Computed values

r²SCAN gives LuRu (space group Pm-3m, no. 221) a volume of 18.3 Å³/atom. As measured, it has a volume of 18.45 Å³/atom (diffraction).
r²SCAN predicts that La3LuO (space group Pm-3m, no. 221) has a volume of 27.6 Å³/atom.
r²SCAN gives Th2Ge (space group I4/mcm, no. 140) a volume of 28.0 Å³/atom.
HSE06+D3 predicts that SiSbH (space group Cmc21) has a volume of 19.1 Å³/atom.
PBE0 predicts that CsSbAsF7 (space group P1) has a volume of 20.3 Å³/atom.
GGA-PBE gives GaSnAsS (space group R3m, no. 160) a volume of 25.5 Å³/atom.
r²SCAN predicts that Li12SnSb3 (space group Pm-3m, no. 221) has a volume of 17.6 Å³/atom.
HSE gives Sr4SnS5 (space group Imm2, no. 44) a volume of 27.1 Å³/atom.
r²SCAN gives HgInPb (space group P3m1, no. 156) a volume of 28.0 Å³/atom.
r²SCAN predicts that Li2PdN (space group P6/mmm) has a volume of 11.8 Å³/atom.
r²SCAN predicts that Ca4Cd3H (space group I-4m2) has a volume of 25.8 Å³/atom.
r²SCAN gives La4Nb3O12(AsO4) (space group P-4) a volume of 14.0 Å³/atom.
r²SCAN+rVV10 predicts that In2GaAlSe6 (space group Pm) has a volume of 25.4 Å³/atom.
r²SCAN predicts that ZrCu2P2 (space group P-3m1, no. 164) has a volume of 15.4 Å³/atom.
rev-vdW-DF2 predicts that Li2B3N3Br2 (space group P321, no. 150) has a volume of 16.3 Å³/atom.
r²SCAN gives NaAgF2 (space group Pmmn, no. 59) a volume of 13.3 Å³/atom.
r²SCAN gives ScNbSn (space group P6_3/mmc, no. 194) a volume of 20.1 Å³/atom.
r²SCAN gives Ti3Al (space group P63/mmc) a volume of 16.6 Å³/atom. As measured, Ti3Al (P63/mmc) has a volume of 16.72 Å³/atom (300 K, diffraction).
r²SCAN gives YB2C (space group R-3m) a volume of 11.3 Å³/atom.
r²SCAN gives SrLaPt2Sb2 (space group P-3m1) (no spin) a volume of 26.5 Å³/atom.
r²SCAN predicts that Li2CeP2 (space group P-3m1, no. 164) has a volume of 19.9 Å³/atom.
r²SCAN predicts that Li2RhPdH (space group P4/nmm, no. 129) has a volume of 10.7 Å³/atom.
r²SCAN+rVV10 predicts that KBa2NbS4F2 (space group P-1, no. 2) has a volume of 27.1 Å³/atom.
r²SCAN gives LiAl4 (space group P-3m1, no. 164) a volume of 16.2 Å³/atom.